Calculated properties

compound & symmetry & system & method & remark & result & experiment \\
\hline
Sr3SnTi2O9 & Cmmm & +0.8% biaxial strain parallel to (001) & rigid-ion Morse (force field) & - & strain energy per atom 1.401 meV/atom; mean biaxial stress (tension positive) 2.205 GPa & - \\
Cr3MoO12 & P4mm & - & DFT (r2SCAN) & doubtful & average nearest-neighbor distance ⟨d_NN⟩ 1.682 Å; unit cell dimension c 9.039 Å & - \\
InS & R3m & - & PBE+D3(BJ) & without LO-TO splitting & ω_max(Γ) 288 cm-1 & InS (Pnnm): highest zone-centre phonon = 317.6 cm⁻¹ (single crystal, 300 K, Raman scattering) \\
Pt5Rh3 & I4/mmm & -0.5% biaxial strain parallel to (001) & DFT (r2SCAN) & - & density of states within about 0.2 eV of the Fermi energy 1.707 states/eV per atom; strain energy per atom 0.831 meV/atom; mean biaxial stress (tension positive) -1.750 GPa & - \\
Li2TaNbO6 & R-3 & - & DFT (PBE) & - & average electron effective mass 0.62 m_e & - \\
AlTaO4 & C2/m & -3.6% biaxial strain parallel to (001) & GW (G₀W₀@PBE) & - & calculated bandgap energy 6.3 eV & - \\
V6PtPd & Pm-3 & +0.75% biaxial strain parallel to (001) & MACE-MPA-0 (machine-learned potential) & - & strain energy per atom 1.463 meV/atom; mean biaxial stress (tension positive) 2.199 GPa & - \\
Mo2S2SeTe & P3m1 & +2.4% biaxial strain parallel to (0001) & DFT-LDA & - & average volume per atom 20 Å3/atom & - \\
LuYAl2O6 & P-3m1 & - & SevenNet-0 (machine-learned potential) & - & ΔH_f -3.3 eV per atom & - \\
Al4P2AsSb & Pmm2 & - & SevenNet-l3i5 (machine-learned potential) & - & ΔH_f -0.5 eV per atom & - \\
cubic Mn3Ga & Fm-3m & - & DFT (PBEsol) & - & average volume per atom 12 Å3/atom & - \\
MgCdTe2 & P-4m2 & -2.4% uniaxial strain along [001] & DFT (PBEsol) & - & strain energy per atom 1.294 meV/atom; longitudinal stress in uniaxial tension (+) or compression (−) -0.483 GPa & - \\
AlVGe2 & R3m & pressurized to 5 GPa & DFT (PBEsol) & - & average volume per atom 17 Å3/atom & - \\
Ni2PtPd & C2/m & - & DFT (PBEsol) & - & unit-cell parameter a 8.489 Å; unit-cell edge length b 2.666 Å; unit cell dimension c 4.618 Å; theoretical density 13.54 g cm⁻³; average nearest-neighbor distance ⟨d_NN⟩ 2.583 Å; angle between the a and c axes of the conventional cell 100.4 ° & - \\
lonsdaleite Ge & - & -1.2% biaxial strain parallel to (0001) & DFT-LDA & - & average volume per atom 21 Å3/atom & unstrained Ge (Fd-3m): volume = 22.64 Å³/atom (298 K, diffraction) \\
Sb4S3Te3 & C2/m & [001] axis strained uniaxially by -2.4% & PBE+D3(BJ) & - & largest S–ligand distance in the first coordination shell 3.084 Å; ⟨ε_⊥⟩ 0.748 % & - \\
CrHfN2 & P4/mmm & - & hybrid DFT (HSE06) & - & calculated bandgap energy 0.0 eV & - \\
MgGeN2 & P3m1 & - & RPBE & - & average volume per atom 13 Å3/atom & - \\
spinel CdAl2O4 & - & - & DFT (PBE) & doubtful & hole effective mass (harmonic mean over directions) 0.726 m_e & - \\
In2NP & P-4m2 & - & MACE-MPA-0 (machine-learned potential) & without LO-TO splitting & ω_max(Γ) 403 cm-1 & - \\
Cs3NbAl2C3 & P-62m & +6.75% shear strain between [1-100] and [11-20] & DFT (PBE) & - & strain energy per atom 10.26 meV/atom; shear stress 2.320 GPa & - \\
antifluorite Be2C & - & - & DFT-LDA & - & average volume per atom 7 Å3/atom & volume = 6.77 Å³/atom (diffraction) \\
SbAsV2O8 & P1 & on the lattice of SbAsTa2O8 & DFT (PBEsol) & - & calculated bandgap energy 0.9 eV & - \\
Sc2TiFeO6 & Amm2 & - & DFT (PBE) & - & maximum atom-resolved spin moment 3.440 μ_B & - \\